{"formula": "orthorhombic barium indium oxide", "case": "+1% uniaxial strain along [100]", "xc": "PET-OMat-S (machine-learned potential)", "cell volume per atom [Å3/atom]": 18, "experimental value": "unstrained Ba2In2O5 (Ima2): volume = 16.97 Å³/atom (diffraction)"}
{"formula": "trigonal TaSi5C6", "sg": "No. 156", "case": "-0.8% biaxial strain in the (11-20) plane", "xc": "DFT (LDA)", "mean density of states in a window of roughly ±0.4 eV centred on EF [states/eV per atom]": 0.186}
{"formula": "monoclinic PbGeF8", "sg": "No. 12", "xc": "PBE+D3(BJ)", "formation enthalpy [eV per atom]": -2.0}
{"formula": "AlB2-type hafnium diboride", "case": "-0.8% uniaxial strain along [0001]", "xc": "DFT (r2SCAN)", "lowest optical phonon frequency at Γ (imaginary shown as negative) [cm-1]": 453.5}
{"formula": "hexagonal ordered In0.5Al0.5Sb", "sg": "No. 187", "xc": "LAK", "mean density of states in a window of roughly ±0.2 eV centred on EF [states/eV per atom]": 0.641, "mean Fermi velocity ⟨vF⟩ [10⁵ m/s]": 5.631}
{"formula": "cubic palladium ditelluride", "sg": "No. 205", "xc": "PET-OMAD-S (machine-learned potential)", "lowest optical phonon frequency at Γ (imaginary shown as negative) [cm-1]": 51.10}
{"formula": "rhombohedral AgCu3Ni2Sn2", "sg": "No. 160", "xc": "MACE-MPA-0 (machine-learned potential)", "formation enthalpy [eV per atom]": 0.1}
{"formula": "cubic lutetium dihydride", "xc": "DFT (r2SCAN)", "cell volume per atom [Å3/atom]": 10, "experimental value": "volume = 10.62 Å³/atom (diffraction)"}
{"formula": "perovskite RbFeF3", "xc": "DFT (PBE)", "remark": "not the ground state", "cell volume per atom [Å3/atom]": 15}
{"formula": "trigonal GeSSe", "sg": "No. 156", "case": "-2% uniaxial strain along [11-20]", "xc": "PBE+D3(BJ)", "cell volume per atom [Å3/atom]": 21}
{"formula": "Pt8Al2Te", "sg": "P4/mmm", "xc": "DFT (PBEsol)", "cell volume per atom [Å3/atom]": 16}
{"formula": "HgBiSeS2", "case": "two-dimensional crystal", "xc": "DFT (PBEsol)", "ionization potential [eV]": 5.1}
{"formula": "sillimanite (Al2SiO5)", "xc": "DFT (PBE)", "remark": "doubtful: it includes the strain energy of another functional's geometry", "formation enthalpy [eV per atom]": -2.8, "experimental value": "formation enthalpy = -2585.8 kJ/mol (sillimanite, 298.15 K)"}
{"formula": "orthorhombic ordered Hf0.25Zr0.75O2", "sg": "No. 38", "case": "+1.5% uniaxial strain along [010]", "xc": "CHGNet 0.3.0+D3(BJ) (machine-learned potential)", "E_strained − E_unstrained [meV per atom]": 1.284, "tension-positive uniaxial stress [GPa]": 2.481}
{"formula": "rock-salt tantalum(IV) carbide", "xc": "WC", "mean density of states in a window of roughly ±0.2 eV centred on EF [states/eV per atom]": 0.324, "mean Fermi velocity ⟨vF⟩ [10⁵ m/s]": 9.400}
{"formula": "cubic red copper oxide", "sg": "No. 224", "xc": "DFT (PBEsol)", "VRH shear modulus G [GPa]": 5.59, "Young's modulus (Voigt–Reuss–Hill average) [GPa]": 16.55, "C44 [GPa]": 4.60, "experimental value": "shear modulus = 10.3 GPa (single crystal, ultrasonic), Young's modulus = 30.12 GPa (cuprite, 293 K), C44 = 13.6 GPa (cuprite, 293 K)"}
{"formula": "rhombohedral PbAs2O2Te2", "sg": "No. 166", "xc": "rVV10", "hole effective mass (harmonic mean over directions) [m0]": 0.457}
{"formula": "scheelite SrWO4", "sg": "I41/a", "case": "+3.6% uniaxial strain along [001]", "xc": "mBJ", "hole effective mass (harmonic mean over directions) [m0]": 3.073}
{"formula": "monoclinic ordered Si0.5Ge0.125Sn0.375", "sg": "No. 3", "xc": "DFT (PBEsol)", "cell volume per atom [Å3/atom]": 25}
{"formula": "hexagonal TaVN2", "sg": "No. 187", "xc": "DFT (PBE)", "remark": "doubtful", "mean density of states in a window of roughly ±0.2 eV centred on EF [states/eV per atom]": 0.087}
{"formula": "Ga2SeS", "case": "sheet, -1% uniaxial strain along a shortest lattice vector", "xc": "PW91", "electron band mass [m0]": 0.19}
{"formula": "orthorhombic silver(I) nitrite", "sg": "No. 44", "case": "+2.4% uniaxial strain along [100], other dimensions held", "xc": "DFT (LDA)", "lowest optical phonon frequency at Γ (imaginary shown as negative) [cm-1]": 27.55}
{"formula": "Ga2AlAs3", "sg": "I-4m2", "case": "+3% biaxial strain in the (001) plane, other dimensions held", "xc": "DFT (r2SCAN)", "calculated minimum direct band gap [eV]": 0.835}
{"formula": "Y4BiAsO4", "sg": "C2/m", "case": "-3% uniaxial strain along [010]", "xc": "DFT (PBEsol)", "mean density of states in a window of roughly ±0.2 eV centred on EF [states/eV per atom]": 0.130, "E_strained − E_unstrained [meV per atom]": 5.530, "tension-positive uniaxial stress [GPa]": -2.809}